Task: estimate the MACE-MPA-0 (machine-learned potential) result for TaNbAl6 (space group C2/m).
Answer: heat of formation -0.39 eV per atom

Task: estimate the PBE result for HfZrO4 (space group Pc) (+2.25% biaxial strain in the (010) plane, other dimensions held).
Answer: average electron effective mass 2.03 m_e

Q: What does BLYP give for AuCu2 (space group I4/mmm)?
A: The density of electronic states g(E) within roughly 0.2 eV on either side of the Fermi level is 0.294 states/eV per atom and the average Fermi velocity is 10.65 10⁵ m/s.

Task: estimate the LDA result for ordered BaZr$_{0.5}$Ti$_{0.5}$O$_3$ (space group No. 225).
Answer: calculated energy gap 2.25 eV
When BaZr0.5Ti0.5O3 (alloy, Pm-3m) is measured, the band gap is 3.3 eV (diffuse reflectance).

Task: estimate the PBEsol result for Zr$_2$VRu$_3$Si$_3$ (space group No. 38) (+2% (001) biaxial strain).
Answer: longest center-to-vertex distance in the V coordination polyhedron 3.046 Å and relative change in the (001) interplanar spacing -1.567 %

Task: estimate the SevenNet-l3i5 (machine-learned potential) result for Bi$_3$AlO$_6$ (space group No. 146).
Answer: second-order elastic constant C$_{44}$ 24.09 GPa, Poisson's ratio (Voigt–Reuss–Hill average) 0.422, speed of sound (longitudinal, polycrystalline) 3.631 km/s, transverse wave speed c$_T$ in a polycrystalline solid 1.335 km/s and θ$_D$ from the mean sound velocity 185.1 K

Q: What does r2SCAN give for TaNb$_2$B$_2$ (space group No. 127) (+1.5% (001) biaxial strain)?
A: The density of electronic states g(E) within roughly 0.2 eV on either side of the Fermi level is 0.270 states/eV per atom, the strain energy E$_s$ is 9.423 meV atom⁻¹ and the avg. in-plane stress (+ = tension) is 7.952 GPa.

Task: estimate the rev-vdW-DF2 result for 1T-PtTe$_2$ (+2% (10-10) biaxial strain).
Answer: density of electronic states g(E) within roughly 0.2 eV on either side of the Fermi level 0.419 states/eV per atom, strain energy E$_s$ 5.938 meV atom⁻¹ and avg. in-plane stress (+ = tension) 1.733 GPa

Task: estimate the r2SCAN result for GaAl4As5 (space group Cm).
Answer: volume per atom 22.8 Å3/atom

Q: What does PBEsol give for Cs$_2$YAgCl$_6$ (space group No. 225) (+2% equibiaxial strain in (001), other strain components zero)?
A: The harmonic mean of the directional hole effective masses is 0.861 m_e, the strain energy E$_s$ is 3.933 meV atom⁻¹ and the avg. in-plane stress (+ = tension) is 1.109 GPa.

Task: estimate the MACE-MPA-0+D3(BJ) (machine-learned potential) result for Sb4S3Te3 (space group C2/m).
Answer: bulk modulus 28 GPa

Task: estimate the rev-vdW-DF2 result for omega-WB$_2$.
Answer: calculated energy gap 0.00 eV
In experiments on WB2 (P63/mmc), the band gap is 0 eV (metallic, no gap).

Q: What does r2SCAN give for PbGe2Se3 (space group P-3m1)?
A: The calculated energy gap is 0.16 eV.

Q: What does GW (G₀W₀@PBE) give for sphalerite-type CdTe?
A: The calculated min. direct gap is 1.460 eV.
Experimentally, it has a band gap of 1.5 eV (zinc blende).

Task: estimate the MACE-MPA-0 (machine-learned potential) result for NbSiC$_2$ (space group No. 156).
Answer: wavenumber of the lowest-lying optical phonon at the Brillouin zone centre (negative if imaginary) -34.86 1/cm

Q: What does PET-OMAD-S (machine-learned potential) give for tetragonal TiCuKN2 (space group P-4m2) (+0.5% biaxial strain in the (001) plane) (remark: without LO-TO splitting)?
A: The highest Γ-point phonon frequency is 537 1/cm.